{"formula": "AuMgPt4", "sg": "P-6, hexagonal", "xc": "DFT-PBEsol", "formation energy [eV per atom]": -0.3}
{"formula": "Ga3PSb2", "sg": "I-4m2, tetragonal", "xc": "MACE-MPA-0 (machine-learned potential)", "elastic constant C44 [GPa]": 42.88}
{"formula": "L12 ScPt3", "sg": "Pm-3m", "xc": "DFT-PBEsol", "remark": "doubtful: it includes the strain energy of another functional's geometry", "formation energy [eV per atom]": -1.0, "expt.": "formation enthalpy = -380 kJ/mol"}
{"formula": "TaW5Mo2", "sg": "Pm, monoclinic", "case": "-2% biaxial strain in the (010) plane", "xc": "DFT-PBEsol", "volume [Å³ per atom]": 15}
{"formula": "BNbC2", "sg": "R3m, rhombohedral", "case": "on the lattice of BVC2", "xc": "DFT-PBE", "mean distance to the nearest neighbour [Å]": 1.701, "mean distance from the Nb site to its 4 nearest neighbours [Å]": 1.999}
{"formula": "orthorhombic MgSiN2", "sg": "Pna21", "case": "+1.6% biaxial strain in the (001) plane", "xc": "DFT-PBE", "mean electron effective mass [electron masses]": 0.34}
{"formula": "SrHfO3", "sg": "P4/mbm, tetragonal", "xc": "DFT-PBEsol", "remark": "without LO-TO splitting", "highest zone-center phonon frequency [cm⁻¹]": 783}
{"formula": "VTaO4", "sg": "P-4m2, tetragonal", "xc": "PW91", "remark": "doubtful: the gap is so narrow that the bands may be crossed or inverted", "calculated band gap [eV]": 0.1}
{"formula": "PdVGeSi", "sg": "Pm, monoclinic", "xc": "DFT-PBEsol", "formation energy [eV per atom]": -0.4}
{"formula": "ordered InAs0.75P0.25", "sg": "P-43m, cubic", "xc": "DFT-PBEsol", "volume [Å³ per atom]": 27}
{"formula": "MgZn4S4Se", "sg": "R3m", "case": "+0.75% uniaxial strain along [1-100]", "xc": "DFT (LDA)", "volume [Å³ per atom]": 20}
{"formula": "PtMn2", "sg": "Immm, orthorhombic", "xc": "PET-OMat-S (machine-learned potential)", "remark": "not the ground state", "formation energy [eV per atom]": -0.2}
{"formula": "Rb2CdSe2O6", "sg": "R-3m, rhombohedral", "xc": "DFT-PBE", "volume [Å³ per atom]": 18, "expt.": "volume = 17.07 Å³/atom (298 K, diffraction)"}
{"formula": "LaAuTi2O6", "sg": "P4/mmm, tetragonal", "xc": "DFT-PBEsol", "remark": "doubtful", "hole mass (harmonic mean over directions) [m_e]": 1.346}
{"formula": "In2S3", "sg": "R-3m, rhombohedral", "case": "+0.75% biaxial strain in the (0001) plane", "xc": "PET-OMat-S+D3(BJ) (machine-learned potential)", "remark": "without LO-TO splitting", "highest zone-center phonon frequency [cm⁻¹]": 285, "expt.": "unstrained In2S3 (tetragonal defect spinel, I41/amd): highest zone-centre phonon = 367 cm⁻¹ (Raman scattering)"}
{"formula": "Hf3Si4N7", "sg": "Immm, orthorhombic", "xc": "vdW-DF2", "calculated band gap [eV]": 0.0}